Computed values

formula; symmetry; system; measured; method; remark; electron work function [eV]
B31 MnP(001); -; 11.7 Å thick film; -; DFT (PBE); -; 4.9
MoTaN2; -; thin film exposing the (10-10) face, thickness ~8 Å, As replacing the outermost N atoms; -; DFT (PBEsol); -; 4.9
Ni2AgSn; Fm-3m; (110) surface, 8.6 Å film; -; DFT (PBEsol); -; 4.7
rutile-type OsO2(001); -; 8.0 Å thick film; -; DFT (PBEsol); -; 4.1
ordered In0.5Ga0.5Se; -; Pb_In defect in a sheet, substituted fraction x = 1/9; -; vdW-DF-C09; doubtful; 4.6
PdPtSi(100); #119; 6.0 Å thick film; -; r2SCAN meta-GGA; doubtful; 4.9
AlZn(11-20); #166; 5.7 Å thick film; -; DFT (PBE); -; 4.3
PtNiSi2; Pmn21; (100) surface, 7.0 Å film; -; DFT (PBEsol); -; 4.9
ordered TiSi0.5Ge0.5(010); #12; 7.3 Å thick film; -; r2SCAN meta-GGA; -; 4.0
MoTi(100); #65; 9.5 Å thick film; -; r2SCAN meta-GGA; -; 3.7
TiSi(100); #65; 5.4 Å thick film; -; DFT (PBEsol); -; 3.9
CaC2; Cmcm; (001) surface, 4.8 Å film; -; DFT-LDA; -; 2.9
rutile VO2; P42/mnm; (001) surface, 4.1 Å film; VO2 (P21/c): work function = 4.81 eV; revPBE; -; 4.1
BiIn; -; thin film exposing the (100) face, thickness ~12 Å, Sb replacing the outermost Bi atoms; -; rSCAN; -; 4.4
CrMoCN; P3m1; (11-20) surface, 4.2 Å film; -; DFT (PBE); doubtful; 4.3
Fe2SSe; P4mm; sheet, 3 layers; -; DFT-LDA; doubtful; 5.1
WGeSi; I4mm; (110) surface, 9.2 Å film; -; DFT (PBEsol); -; 4.4
TiTaSi4; F222; (110) surface, 8.3 Å film; -; DFT (PBE); -; 4.2
SnHfS2Se2; #10; 2D slab, 2 monolayers; -; DFT-LDA; doubtful; 6.3
MnMgGe(100); #129; 7.8 Å thick film; -; vdW-DF-C09; -; 4.0
SnNiLaH2(11-20); #194; 4.4 Å thick film; -; DFT (PBE); -; 3.9
FeB(001); #63; 4.4 Å thick film; FeB (Pnma): work function = 3.6 eV; DFT (PBE); -; 5.0
SbAsP2; #1; 2D slab, 3 monolayers; -; r2SCAN+D3(BJ); doubtful; 3.6
AlFe6AsN2(100); #121; 7.8 Å thick film; -; DFT (PBE); -; 4.2
NbHfSe4; #10; 2D slab, 1-layer-thick film; -; r2SCAN meta-GGA; -; 5.1
RuIr; R-3m; (11-20) surface, 4.1 Å film; -; PW91; -; 4.4
Sn4Ni3(001); #12; 15.0 Å thick film; -; DFT (PBEsol); -; 4.4
Pd(111); -; 20.1 Å thick film; work function = 5.68 eV (single crystal, (111) face, photoelectron threshold yield in ultrahigh vacuum); RPBE; -; 4.9
C; -; Si substituting for C in a sheet, 1.85% Si; -; LAK; -; 4.2
ScCu2N2I; P-6m2; (11-20) surface, 6.5 Å film; -; r2SCAN meta-GGA; -; 4.7
WNbSi4(100); #12; 12.0 Å thick film; -; DFT-LDA; -; 4.4
CaPd2Ge2; I4/mmm; (100) surface, 4.4 Å film; -; DFT (PBE); -; 4.0